Computed values

crystal, symmetry, system, method, remark, result, experiment
Pb5Hf4ZrO15, Cmm2, "+2% equibiaxial strain in (001), other strain components zero", PBE, -, average nearest-neighbor distance 2.159 Å; d_min(Zr–first shell) 1.978 Å; maximum first-shell Zr–neighbour separation r_max 2.269 Å, -
Pd5NiTe6, P-3m1, -, PBE, -, length of lattice vector a 4.183 Å; cell length c 17.00 Å; mass density 8.744 g/cm^3; average nearest-neighbor distance 2.772 Å; d_min(Ni–first shell) 2.719 Å; maximum first-shell Ni–neighbour separation r_max 2.722 Å, -
GeTiO4, P-421m, -, PBE, -, lowest zone-center optical phonon frequency (negative if imaginary) 20.20 cm⁻¹; average ε∞ 6.251; direction-averaged n(0) 2.500, -
Pb2FeTaO6, P4/mmm, -, PET-OMat-S (machine-learned potential), -, polycrystalline shear modulus in the Voigt-Reuss-Hill approximation 78.57 GPa; Young's modulus (Voigt–Reuss–Hill average) 202.5 GPa; C11 309.5 GPa; C12 101.3 GPa; C13 97.28 GPa; C33 237.8 GPa, -
L10 PtNi, -, -, SevenNet-0 (machine-learned potential), -, cell volume per atom 13.4 Å^3/atom, -
ZrWO5, Pm, (001) in-plane biaxial strain of -1%, r2SCAN, -, maximum first-shell W–neighbour separation r_max 2.062 Å; out-of-plane strain normal to (001) 0.455 %, -
Sr2TiFeO6, P4/mmm, -, PET-OMat-S (machine-learned potential), without LO-TO splitting, ω_max(Γ) 701 cm⁻¹, -
GeSiO4, Pc, uniaxially strained by +1.5% along [010], PBE, -, electron effective mass 0.63 mₑ, -
W4Se5Te3, Pm, -, r2SCAN+D3(BJ), -, orientationally averaged effective hole mass (harmonic average) 1.044 mₑ, -
Th2N2Se, I4/mmm, -, SevenNet-0+D3(BJ) (machine-learned potential), -, cell volume per atom 20.3 Å^3/atom, -
HfTi2VO8, Pmmm, -, PBE, -, length of lattice vector a 3.034 Å; lattice parameter b 6.622 Å; cell length c 6.625 Å; mass density 5.654 g/cm^3; average nearest-neighbor distance 1.971 Å; d_min(Ti–first shell) 1.943 Å, -
Sr3TiRu2O9, Cmmm, uniaxially strained by +2.25% along [100], PBE, -, cell volume per atom 12.5 Å^3/atom, -
SnGe2Si2, Cm, -, PBE, doubtful: it includes the strain energy of another functional's geometry, ΔEf 0.09 eV atom⁻¹, -
Ag2PbO2, C2/c, -4.5% biaxial strain in the (001) plane, r2SCAN, -, E_strain 11.59 meV per atom; average in-plane stress (σxx + σyy)/2 (tensile > 0) -2.303 GPa, -
NbW3S7Se, Cm, -, PBE+D3(BJ), -, cell volume per atom 17.9 Å^3/atom, -
m-ZrO2, -, -, PBE, -, electron effective mass 1.65 mₑ, -
ZrOTe, F-43m, -, GW (G₀W₀@LDA), -, computed smallest valence-to-conduction band gap at the same k-point 1.137 eV, -
Mo2Se3Te, P3m1, (0001) in-plane biaxial strain of -2%, PBE+D3(BJ), -, E_strain 11.37 meV per atom; average in-plane stress (σxx + σyy)/2 (tensile > 0) -4.408 GPa, -
Cd5ZnSSe5, Cm, uniaxially strained by +2.4% along [010], HSE06@PBE, -, computed E_gap 1.43 eV, -
TiSnS4, P-3m1, (0001) in-plane biaxial strain of +0.8%, PET-MAD-S 1.6+D3(BJ) (machine-learned potential), -, lowest zone-center optical phonon frequency (negative if imaginary) 32.94 cm⁻¹, -
TiNb2Mo5, Cm, (001) in-plane biaxial strain of -0.8%, LDA, -, DOS within ~0.2 eV of EF 0.663 states/eV per atom, -
SnSi4C5, P3m1, "+1.5% biaxial strain in the (11-20) plane, other dimensions held", B3LYP, -, computed smallest valence-to-conduction band gap at the same k-point 3.705 eV, -
TlInAsCl, Fmmm, -, PET-OMat-S (machine-learned potential), without LO-TO splitting, ω_max(Γ) 213 cm⁻¹, -
Ga5AlN6, P31m, -, PBE, without LO-TO splitting, ω_max(Γ) 670 cm⁻¹, -
CaZn2As2, P-3m1, -, PBE, -, cell volume per atom 21.4 Å^3/atom, volume 21.03 Å³/atom (diffraction)
B2 MnPd, Pm-3m, -, revPBE, not the ground state, cell volume per atom 15.6 Å^3/atom, volume 15.63 Å³/atom (diffraction)
rutile VO2, -, strained +2.25% in shear between [001] and [110], LDA (VWN), -, DOS within ~0.2 eV of EF 0.600 states/eV per atom; spin polarization around the Fermi energy 68.69 %; largest local magnetic moment (spin contribution) 0.861 μB, -
GaAl3N4, P-43m, (001) in-plane biaxial strain of -2%, WC, -, cell volume per atom 10.5 Å^3/atom, -
SnSiO4, Pmn21, -, GW (G₀W₀@PBE), -, computed smallest valence-to-conduction band gap at the same k-point 3.991 eV, -
ZrCoGe2Si2, R3m, -, MACE-MPA-0 (machine-learned potential), -, ΔEf -0.34 eV atom⁻¹, -
NiCr2Se4, Fd-3m, -, PBEsol, doubtful, DOS within ~0.4 eV of EF 0.546 states/eV per atom; spin polarization around the Fermi energy 57.44 %; largest local magnetic moment (spin contribution) 2.788 μB, -
GeSSe, P3m1, -, r2SCAN+rVV10, -, electron effective mass 0.35 mₑ, -